{"compound": "thallium bismuth sulfide (Tl4Bi2S5)", "space_group": "Pnma, #62", "method": "r2SCAN+rVV10", "volume [Å³/atom]": 27, "measured": "volume = 27.10 Å³/atom (diffraction)"}